Calculated properties

formula; space group; system; functional; remark; result; measured
theta-TaN; P-6m2; -; TPSS; -; density of states within about 0.4 eV of the Fermi level 0.051 states/eV per atom; -
tetragonal NbTaZrN; P4mm; superlattice with a 1 + 1 repeat; GGA-PBEsol; -; density of states within about 0.4 eV of the Fermi level 0.721 states/eV per atom; -
orthorhombic CoRhWMo; Pmmm; superlattice with a 1 + 1 repeat; GGA-PBEsol; -; density of states within about 0.4 eV of the Fermi level 0.754 states/eV per atom; -
orthorhombic Pt2B; Pnnm; -; HSE; -; "density of states within about 0.4 eV of the Fermi level 0.190 states/eV per atom; highest zone-centre vibration of the computed cell 603.2 cm⁻¹"; -
orthorhombic HgGeBiSb; I2_12_12_1; superlattice with a 1 + 1 repeat; r²SCAN; -; density of states within about 0.4 eV of the Fermi level 0.140 states/eV per atom; -
tetragonal Ni2CoMn; P4/mmm; -; WC; -; "density of states within about 0.4 eV of the Fermi level 1.356 states/eV per atom; spin polarisation near the Fermi level 22.54 %; largest spin moment on one atom 2.516 μB"; -
tetragonal Pt2RhRuFe2; P4mm; superlattice with a 2 + 2 repeat; r²SCAN; doubtful; "density of states within about 0.4 eV of the Fermi level 0.929 states/eV per atom; spin polarisation near the Fermi level -8.17 %; largest spin moment on one atom 3.318 μB"; -
orthorhombic SnY; Cmcm; -; HISS; -; density of states within about 0.4 eV of the Fermi level 0.419 states/eV per atom; -
cubic MnTe; Fm-3m; -; WC; not the ground state; "density of states within about 0.4 eV of the Fermi level 0.852 states/eV per atom; spin polarisation near the Fermi level -44.65 %; largest spin moment on one atom 3.990 μB"; MnTe (P63/mmc): ordered moment 4.35 μB (single crystal, for Mn, single-crystal neutron diffraction at 90 K)
orthorhombic Al2Ru; Pnma; -; GGA-PBEsol; -; density of states within about 0.4 eV of the Fermi level 0.384 states/eV per atom; -
Fe2Co4ZnSi; P4/mmm; 1 + 1 superlattice; HSE; -; "density of states within about 0.4 eV of the Fermi level 0.395 states/eV per atom; spin polarisation near the Fermi level -35.91 %; largest spin moment on one atom 3.153 μB"; -
beta-Sn; -; -; HSE; -; density of states within about 0.4 eV of the Fermi level 0.414 states/eV per atom; -
orthorhombic HfI2Cl; Ama2; -; r2SCAN+D3(BJ); doubtful: the cell's symmetry or starting geometry may have kept it from a lower structure; density of states within about 0.4 eV of the Fermi level 0.443 states/eV per atom; -
tetragonal CuHf; P4/nmm; -; rSCAN; -; density of states within about 0.4 eV of the Fermi level 0.500 states/eV per atom; -
orthorhombic ZnCoFeSi; Pmma; superlattice with a 2 + 2 repeat; r²SCAN; -; "density of states within about 0.4 eV of the Fermi level 0.653 states/eV per atom; spin polarisation near the Fermi level -33.83 %; largest spin moment on one atom 2.123 μB"; -
tetragonal Pd2Ti; I4/mmm; -; WC; -; density of states within about 0.4 eV of the Fermi level 0.647 states/eV per atom; -